DFT results

With PET-OMAD-S (machine-learned potential), we obtain for NiTi3 (R-3m) an average volume per atom of 14.8 Å³ per atom.
Calculations on magnesium tungstate (MgWO4) (I41/amd, no. 141) with HSE06 yield a calculated band gap of 5.76 eV. When MgWO4 (wolframite, monoclinic, P2/c) is measured, the band gap is 4.06 eV.
Calculations on Au2AgSn (Amm2) (+4.5% uniaxial strain along [001]) with r2SCAN+D3(BJ) (remark: doubtful) yield an energy difference ΔE with respect to the unstrained lattice of 2.430 meV per atom.
Calculations on h-boron nitride (uniaxial strain ∥ [11-20]: +2%) with GFN1-xTB (tight binding) yield an average volume per atom of 9.3 Å³ per atom. As measured, unstrained BN (P63/mmc) has a volume of 9.04 Å³/atom (diffraction).
With SevenNet-l3i5 (machine-learned potential), we obtain for ErZnPb (F-43m) (+3% biaxial strain in the (001) plane) (remark: not the ground state) an energy difference ΔE with respect to the unstrained lattice of 13.80 meV per atom and an avg. in-plane stress (+ = tension) of 2.821 GPa.
With LDA, we obtain for Hf2Pb3C3Sn2 (R3m, no. 160) (pressurized to 6 GPa) an average volume per atom of 19.2 Å³ per atom.
Calculations on Y2NF2Br (P-6m2, no. 187) with LDA yield a lattice parameter a of 3.870 Å, a c lattice constant of 15.36 Å, a theoretical density of 5.165 g/cm³ and an average nearest-neighbor distance of 2.341 Å.
Calculations on TiWO5 (I4mm) with r²SCAN (remark: doubtful: it includes the strain energy of another functional's geometry) yield a formation energy per atom of -2.56 eV/atom.
Calculations on In6N5P (P3m1, no. 156) with GFN1-xTB (tight binding) yield a Voigt–Reuss–Hill shear modulus of 23.89 GPa, an E_Hill of 64.40 GPa, an elastic stiffness constant C11 of 103.6 GPa, an elastic stiffness constant C12 of 51.95 GPa, an elastic stiffness constant C13 of 50.60 GPa and an elastic stiffness constant C33 of 124.2 GPa.
Calculations on Al2PAs (R3m, no. 160) (+3% biaxial (0001) strain at constant perpendicular cell length) with r²SCAN yield a calculated smallest direct gap of 2.253 eV.
With PBE, we obtain for a nanosheet of GeInSbTe4 (using the GeBiSbTe4 cell parameters) (remark: doubtful) an EA of 4.86 eV.
With GW (G₀W₀@PBE), we obtain for AlN (P63/mmc) a calculated smallest direct gap of 3.952 eV. In the lab, AlN (F-43m) shows a smallest direct gap of 5.93 eV (film, spectroscopic ellipsometry).
Calculations on SiWO5 (I4mm) with PBE+D3(BJ)+SOC yield an average volume per atom of 14.8 Å³ per atom.
Calculations on titanium tantalum niobium silicide (Ti2TaNbSi8) (Cm, no. 8) with PBEsol yield an average volume per atom of 14.3 Å³ per atom.
With PBE, we obtain for molybdenum cobalt nickel silicide (Mo2CoNiSi8) (P2/m, no. 10) a N(E) within ~0.4 eV of E_F of 0.348 states/eV per atom.
Calculations on Sn2Ge3Si7 (Cm, no. 8) with PET-MAD-S 1.6 (machine-learned potential) yield an elastic Debye temperature θ_D of 384.2 K.
With rigid-ion Morse (force field), we obtain for cubic SrTiO3 (Pm-3m) (+1.6% biaxial strain in the (001) plane, other dimensions held) an energy difference ΔE with respect to the unstrained lattice of 6.939 meV per atom and an avg. in-plane stress (+ = tension) of 5.507 GPa.
Calculations on MoVS3Te (P3m1) (+2.4% biaxial strain in the (0001) plane, other dimensions held) with PBE+D3(BJ) yield an average nearest-neighbor distance of 2.451 Å, a shortest Te–neighbor distance in the first coordination shell of 2.718 Å and a distance from tellurium to the furthest atom in its first coordination sphere of 2.718 Å.
Calculations on macedonite (lead titanate) (-3% (001) biaxial strain) with SCAN yield a calculated band gap of 2.09 eV.
Calculations on CuFeC2O6 (R-3) (-0.75% biaxial strain in the (0001) plane) with B3LYP yield a maximum local spin moment of 3.948 μB.
Calculations on Hf6CO (P312, no. 149) with PBE yield a N(E) within ~0.2 eV of E_F of 0.410 states/eV per atom.
With PBEsol, we obtain for hcp cadmium (P63/mmc, no. 194) (pressurized to 8 GPa) an in-plane ρλ product of 13.24 10⁻¹⁶ Ω m² and a (ρλ)_c of 9.500 10⁻¹⁶ Ω m².
With PBE, we obtain for lanthanum iron bismuth oxide (La2FeBiO6) (R-3, no. 148) (remark: not the ground state; without LO-TO splitting) a highest phonon wavenumber at q = 0 (without LO–TO splitting) of 527 cm^-1.
With PET-MAD-S 1.6 (machine-learned potential), we obtain for indium gallium phosphide (InGaP2) (P3m1, no. 156) (ordering with P3m1 symmetry, 12% of pairs unlike) a formation energy per atom of -0.40 eV/atom.
With r²SCAN, we obtain for cobalt indium fluoride (CoInF5) (Cmcm, no. 63) a net magnetic moment μ of 0.00 μ_B/atom.
Calculations on Li2TaSbO6 (R3, no. 146) with PET-OMat-S (machine-learned potential) yield an elastic stiffness constant C44 of 132.7 GPa, a VRH Poisson's ratio of 0.197, a longitudinal sound velocity v_l (polycrystalline) of 6.661 km s⁻¹, a shear sound speed (polycrystalline) of 4.092 km s⁻¹ and an elastic Debye temperature θ_D of 609.4 K.
Calculations on InGaPSb (R3m, no. 160) with PBEsol yield a formation energy per atom of -0.17 eV/atom.
Calculations on strontium mercury hydride (Sr2HgH6) (I4/mmm, no. 139) with AM05 (remark: doubtful: it includes the strain energy of another functional's geometry) yield a formation energy per atom of -0.22 eV/atom.
Calculations on Al5P3As2 (I-4m2) with PET-OMAD-S+D3(BJ) (machine-learned potential) yield an elastic stiffness constant C44 of 51.85 GPa, a VRH Poisson's ratio of 0.292, an empirically predicted hardness H_V of 5.891 GPa, a longitudinal sound velocity v_l (polycrystalline) of 6.647 km s⁻¹, a shear sound speed (polycrystalline) of 3.600 km s⁻¹ and an elastic Debye temperature θ_D of 434.7 K.
Calculations on tungsten molybdenum sulfide (WMoS6) (Amm2, no. 38) (+4.5% (001) biaxial strain) with LDA yield a N(E) within ~0.2 eV of E_F of 0.303 states/eV per atom.
With PW91, we obtain for C15 LaNi2 (Fd-3m) a N(E) within ~0.2 eV of E_F of 0.574 states/eV per atom.
With PBE+D3(BJ), we obtain for AgO4I (I-42m, no. 121) (+2% biaxial (001) strain at constant perpendicular cell length) (remark: without LO-TO splitting) a highest phonon wavenumber at q = 0 (without LO–TO splitting) of 760 cm^-1.